{"compound": "ScHf5C6", "space_group": "C2/m", "system": "(010) surface, 9.8 Å film", "method": "HSE06", "theoretical band gap Eg [eV]": 0.00}
{"compound": "orthorhombic Rb2PdF3Cl", "space_group": "Amm2", "system": "(110) face, 5.3 Å slab", "method": "vdW-DF3-opt1", "remark": "doubtful: it includes the strain energy of another functional's geometry", "surface energy [J m⁻²]": 0.32}
{"compound": "orthorhombic HfSnS3Se", "space_group": "Imm2", "system": "(110) face, 10.4 Å slab", "method": "r2SCAN+SOC", "E_vac − E_CBM [eV]": 5.05}
{"compound": "tetragonal NaMnBi intermetallic", "space_group": "P4/nmm", "system": "neutral Bi monovacancy (V_Bi), 24-atom supercell, referenced to the pure elements", "method": "mBEEF", "remark": "doubtful: it includes the strain energy of another functional's geometry", "energy of formation [eV]": 2.54}
{"compound": "Mg2CdZnS4", "space_group": "P3m1", "system": "neutral Mg interstitial, 48-atom cell, from the pure elements", "method": "optPBE-vdW", "remark": "doubtful: it includes the strain energy of another functional's geometry", "energy of formation [eV]": 1.20}
{"compound": "akimotoite (MgSiO3)", "system": "Ta on the Mg site (Ta_Mg), 1 of 8 replaced", "method": "r2SCAN", "remark": "doubtful", "substitution energy E_sub [eV]": 6.34}
{"compound": "ScIn3GaN5", "space_group": "R3m", "system": "(11-20) surface, 6.9 Å film", "method": "HSE06", "theoretical lowest direct bandgap [eV]": 1.840}
{"compound": "monoclinic barium strontium gold oxide (Ba2SrAu3O6)", "space_group": "C2/m", "method": "HSE06", "remark": "doubtful: the cells may differ in a second way, such as a distortion that only some of them made, so their differences needn't come from the stated change", "DOS near EF (about ±0.4 eV) [states/eV per atom]": 0.733, "mixing energy relative to BaAuO2 and SrAuO2 in the R-3m structure [meV/atom]": -13.87}
{"compound": "rhombohedral Pd3Zn2Al2 intermetallic", "space_group": "R-3m", "method": "PBEsol", "DOS near EF (about ±0.2 eV) [states/eV per atom]": 0.255}
{"compound": "tetragonal nickel silicide (Ni3Si)", "space_group": "I4/mmm", "system": "(100) face, 7.0 Å slab", "method": "HSE03", "remark": "doubtful: it includes the strain energy of another functional's geometry", "surface energy [J m⁻²]": 2.10}
{"compound": "cubic PdAgZn2 intermetallic", "space_group": "Fm-3m", "system": "(110) face, 6.5 Å slab", "method": "rev-vdW-DF2", "work function φ [eV]": 4.82}
{"compound": "triclinic niobium platinum germanide (Nb4Pt5Ge5)", "space_group": "P1", "system": "neutral interstitial O atom (O_i), supercell of 28 atoms", "method": "HSE06", "theoretical largest gap near EF [eV]": 0.798, "theoretical HOMO-LUMO energy gap ΔEHL [eV]": 0.798}
{"compound": "TaMo2C", "space_group": "P63/mmc", "system": "(11-20) surface, 4.5 Å film", "method": "HSE03", "DOS near EF (about ±0.2 eV) [states/eV per atom]": 0.852}
{"compound": "orthorhombic scandium chromium oxide (ScCrO3)", "space_group": "Pnma", "method": "r2SCAN+rVV10", "remark": "not the ground state", "largest on-site spin moment [μB]": 2.519, "experiment": "ordered moment = 2.7 μB (for Cr, at 1.5 K, by neutron diffraction, on a powder)"}
{"compound": "monoclinic Bi2Sb2STe5", "space_group": "P2/m", "system": "sheet, 1L", "method": "sX-LDA", "theoretical lowest direct bandgap [eV]": 1.184}
{"compound": "trigonal ZrMoSe3Te", "space_group": "P3m1", "system": "P on the Se site (P_Se) (site 3 of 3), 1 of 12 replaced", "method": "r2SCAN+rVV10", "DOS near EF (about ±0.4 eV) [states/eV per atom]": 0.328}
{"compound": "orthorhombic AlSi2O6", "space_group": "C222", "method": "LDA", "DOS near EF (about ±0.4 eV) [states/eV per atom]": 0.574}
{"compound": "triclinic BaNi3Ga2 intermetallic", "space_group": "P-1", "method": "r2SCAN", "DOS near EF (about ±0.4 eV) [states/eV per atom]": 0.657}
{"compound": "cubic ErNi4Cd intermetallic", "space_group": "F-43m", "system": "Pd on the Ni site (Pd_Ni), 1 of 16 replaced", "method": "PBEsol", "DOS near EF (about ±0.4 eV) [states/eV per atom]": 1.630, "spin polarisation near the Fermi level [%]": -52.00, "total spin magnetic moment of the cell [μB]": 12.06, "largest on-site spin moment [μB]": 2.629}
{"compound": "tetragonal RhIn6 intermetallic", "space_group": "P4/mmm", "system": "neutral antisite In on the Rh sublattice (In_Rh), supercell of 28 atoms", "method": "r2SCAN", "average outward displacement of the defect's nearest neighbors [angstrom]": 0.195, "maximum atomic displacement in the host lattice [angstrom]": 0.197}
{"compound": "ZrPd2Cu", "space_group": "I4/mmm", "system": "(100) surface, 7.9 Å film", "method": "HSE06", "DOS near EF (about ±0.2 eV) [states/eV per atom]": 0.714}
{"compound": "rhombohedral Ga2Al2NP3", "space_group": "R3m", "system": "neutral P monovacancy (V_P) (next to 3 Al and 1 Ga), 32-atom supercell, referenced to the pure elements", "method": "r2SCAN+D3(BJ)", "energy of formation [eV]": 3.82}
{"compound": "orthorhombic Nb2VW9 intermetallic", "space_group": "Immm", "method": "PBEsol", "enthalpy of formation [eV/atom]": -0.07}
{"compound": "orthorhombic zirconium titanium tin oxide (Zr4Ti3SnO16)", "space_group": "Pmm2", "method": "r2SCAN", "remark": "doubtful", "electron effective mass [mₑ]": 1.06}